DFT results

MnP-type NiSi [Pnma], at 12 GPa by SevenNet-l3i5 (machine-learned potential) => mean atomic volume 11.5 Å³ per atom [experiment: NiSi (Pnma) at ambient pressure: volume 12.09 Å³/atom (diffraction)]
Zn4WO7 [F-43m], +2% biaxial strain in the (111) plane by PBE (remark: doubtful: it includes the strain energy of another functional's geometry) => E_strain -15.53 meV per atom